First-principles data

Crystal & Space group & Case & Functional & Computed energy band gap [eV] & observed \\
\hline
monoclinic Au$_{2}$CuIn$_{3}$Sn$_{6}$ & Cm & - & GGA-PBEsol & 0.00 & - \\
hexagonal S$_{2}$W & P6$_{3}$/mmc & +2% biaxial strain in the (0001) plane & GW (G0W0@PBEsol) & 1.28 & S2W (layered van der Waals crystal, P63/mmc): band gap = 1.4 eV (300 K, ionic liquid-gated ambipolar transistor transfer curves) \\
frankdicksonite (BaF$_{2}$) & - & +1.6% uniaxial strain along [111] & PBEsol0 & 9.24 & unstrained BaF2 (Fm-3m): band gap = 10.5 eV \\
In2GaP3 & I-4m2 & on the lattice of In2GaAs3 & PBEsol+D3 & 0.30 & - \\
Co2CCl2 & P-3m1 & - & HSEsol & 0.00 & - \\
cubic Fe$_{4}$HfY & F$\bar{4}$3m & - & GGA-PBEsol & 0.00 & - \\
orthorhombic CN$_{3}$V$_{2}$W$_{2}$ & Pmm2 & - & PW91 & 0.00 & - \\
Hf2TiN3 & Immm & +3% biaxial strain in the (010) plane, other dimensions held & GGA-PBEsol & 0.00 & - \\
tetragonal ordered SrZr$_{0.5}$Ti$_{0.5}$O$_{3}$ & I4/m & at 6 GPa & PW91 & 2.72 & - \\
tetragonal ordered Si$_{0.5}$Ge$_{0.5}$ & I$\bar{4}$m2 & -1.6% biaxial strain in the (001) plane & GLLB-SC & 0.63 & Si0.5Ge0.5 (alloy, amorphous): optical gap = 1.43 eV (film, hydrogenated a-Si,Ge:H, about 50 at.% Ge, magnetron sputtered, Tauc plot) \\
ilmenite LiNbO$_{3}$ & - & +1.2% biaxial strain in the (0001) plane & GGA-PBEsol & 3.94 & unstrained LiNbO3 (trigonal, R3c): band gap = 4.2 eV (single crystal) \\
rhombohedral CdCs$_{2}$O$_{6}$Se$_{2}$ & R$\bar{3}$m & on the lattice of Rb2CdSe2O6 & HSE06@PBE & 5.41 & - \\
cubic GaSr$_{3}$ & Fm$\bar{3}$m & - & DFT-LDA & 0.00 & - \\
trigonal ordered Zn$_{0.5}$Hg$_{0.5}$Se$_{0.5}$Te$_{0.5}$ & P3m1 & on the lattice of CdHgSeTe & HSE06 hybrid DFT & 0.39 & - \\
trigonal ordered Hf$_{0.5}$Ti$_{0.5}$S$_{2}$ & P$\bar{3}$m1 & - & r²SCAN+rVV10 & 0.37 & - \\
orthorhombic Cr$_{4}$LiO$_{8}$Sb & Imm2 & - & PW91 & 1.04 & - \\